Benchmark for CrF2 (P21/c)

Formation energy. Calculations give -2.452 eV/atom with BEEF-vdW, -2.216 eV/atom with PBE, -2.184 eV/atom with LDA, -2.298 eV/atom with vdW-DF3-opt2, -2.78 eV/atom with PET-OMATPES (a learned potential that was trained on r2SCAN), at its own relaxed structure and not DFT's, -2.418 eV/atom with BLYP, -2.254 eV/atom with OFR2, -2.119 eV/atom with PBEsol, -2.702 eV/atom with r²SCAN, -2.18 eV/atom with revPBE, -2.808 eV/atom with PBE0, -2.8 eV/atom with HSE06, -2.934 eV/atom with LAK and -2.871 eV/atom with r2SCANh. Experiment gives -762 kJ/mol, or -2.63 eV/atom (formation enthalpy, 298 K), -780.7 kJ/mol, or -2.697 eV/atom (formation enthalpy, 298.15 K, critical assessment of measured equilibria) and -181 kcal/mol, or -2.616 eV/atom (formation enthalpy, single crystal, 298 K).